formula & space group & case & method & theoretical band gap E$_g$ [eV] & observed \\
\hline
Y3PdAg2 & P-3m1 & - & HSE06 hybrid DFT & 0.00 & - \\
ordered LuTe$_{0.5}$S$_{0.5}$ & R$\bar{3}$m & - & r2SCAN meta-GGA & 0.00 & - \\
Y2Cu3Zn & R-3m & on the lattice of Y2Ir3Zn & HSE06 hybrid DFT & 0.00 & - \\
InAl3P4 & P-43m & on the lattice of InAl3As4 & r2SCAN+D3(BJ) & 2.14 & - \\
HfInZn & P4/nmm & - & OFR2 & 0.00 & - \\
orthorhombic SnS & Pnma & +1% axial strain in the [001] direction & HSE06 hybrid DFT & 1.39 & unstrained SnS (Pnma): band gap = 1.01 eV (powder, diffuse reflectance spectroscopy) \\
Nb$_4$W & R$\bar{3}$m & - & HSE06 hybrid DFT & 0.00 & - \\
FeB-type TiSi & - & - & LDA (VWN) & 0.00 & band gap = 0 eV (metallic, no gap) \\
Cu$_2$CrS$_4$ & P$\bar{4}$2m & - & N12-SX & 1.20 & - \\
KBiTe$_2$ & R3m & external pressure of 3 GPa & GW (G0W0@r2SCAN) & 1.79 & - \\
YB$_2$C$_2$ & I4/mcm & same cell size and shape as CaB$_2$C$_2$ & HSE06 hybrid DFT & 0.00 & unstrained YB2C2 (P4/mbm): band gap = 0 eV (a metal, no gap) \\
Ca$_3$Hf$_2$ZrN$_6$ & C2/m & - & DFT-LDA & 0.36 & - \\
double perovskite NaLa$_2$TaO$_6$ & - & - & HSE06 hybrid DFT & 5.70 & - \\
KSrBi & F-43m & - & DD-RSH-CAM & 1.45 & - \\
Zr$_3$S$_5$Se & Cm & - & r2SCAN meta-GGA & 1.05 & - \\
Ir$_4$Ni & R$\bar{3}$m & (0001)-plane biaxial strain: -1% & r2SCAN+rVV10 & 0.00 & - \\
ordered In$_{0.5}$Al$_{0.5}$P$_{0.5}$As$_{0.5}$ & R3m & +3% biaxial strain parallel to (0001), zero out-of-plane strain & WC & 0.74 & - \\
Ba$_3$Hf$_2$SnO$_9$ & P$\bar{3}$m1 & same cell size and shape as Ba$_3$Ti$_2$SnO$_9$ & HISS+SOC & 7.01 & - \\
BaMg2P2 & I4/mmm & - & HSE06 hybrid DFT & 1.31 & - \\
Cs2AgIrCl6 & #164 & - & DFT (PBEsol) & 1.79 & - \\
CsSnF3 & R3c & - & evGW0@PBEsol & 6.38 & - \\
LaInSi$_2$ & P$\bar{3}$m1 & -4.5% biaxial strain parallel to (11$\bar{2}$0), zero out-of-plane strain & DFT (PBEsol) & 0.00 & - \\
In$_4$Co$_4$BiSb$_3$ & P$\bar{4}$3m & - & HSE06 hybrid DFT & 0.00 & - \\
Al$_2$PbBr$_6$ & R3 & same cell size and shape as Ga$_2$PbBr$_6$ & vdW-DF2 & 2.30 & - \\
YHCl$_2$ & P6$_3$/mmc & - & LDA+U+SOC & 3.77 & - \\
ScInSe$_2$ & P6$_3$/mmc & (0001)-plane biaxial strain: -2% & GW (G0W0@HSE06) & 0.51 & - \\
ordered Cd$_{0.5}$Zn$_{0.5}$S$_{0.625}$Se$_{0.375}$ & R3m & - & HISS & 2.10 & - \\
ZrMnCoSi & F$\bar{4}$3m & - & r2SCAN-L & 0.37 & - \\
orpiment (As$_2$S$_3$) & P2$_1$/c & - & rVV10 & 1.60 & band gap = 2.5 eV (monoclinic) \\
ScIn3AlN5 & R3m & - & HSE06 hybrid DFT & 1.48 & - \\
Cu$_3$AlS$_4$ & I$\bar{4}$2m & +1.5% axial strain in the [001] direction & HISS & 0.00 & - \\
Au$_2$InScSe$_3$S & P1 & - & HSE06 hybrid DFT & 1.74 & - \\